Calculated properties

formula	symmetry	system	theory	formation energy [eV/atom]	observed
LiHf4Ta14Re16Bi4	Cm	-	r2SCAN	-0.43	-
Y2SbO2	I4/mmm, tetragonal	-	r2SCAN	-2.97	-
RbSc4As3Te2	R-3m	-	r2SCAN	-1.50	-
W27C26O	P-6m2	no spin	r2SCAN	-0.22	-
Mg3Ti2O7	Cmc21	-	r2SCAN	-3.12	-
Zn3SbTe2	Cmc21	-	r²SCAN+rVV10	-0.28	-
orthorhombic LaFeO3	Pnma	-	r²SCAN+U	-2.85	formation enthalpy -1374 kJ/mol (298 K)
ScTcN2	Pnma, orthorhombic	-	r2SCAN	-1.14	-
Pb2HgCrO6	P-1, triclinic	-	r²SCAN+rVV10	-1.45	-
CdS	P6_3/mmc, hexagonal	-	r²SCAN+rVV10	-0.72	CdS (P63mc): formation enthalpy -144 kJ/mol (298 K)
RbKPdTeO5	P2_1/m, monoclinic	-	r2SCAN	-1.33	-
La8GaAl7O24	Pm-3m, cubic	-	r²SCANh	-3.56	-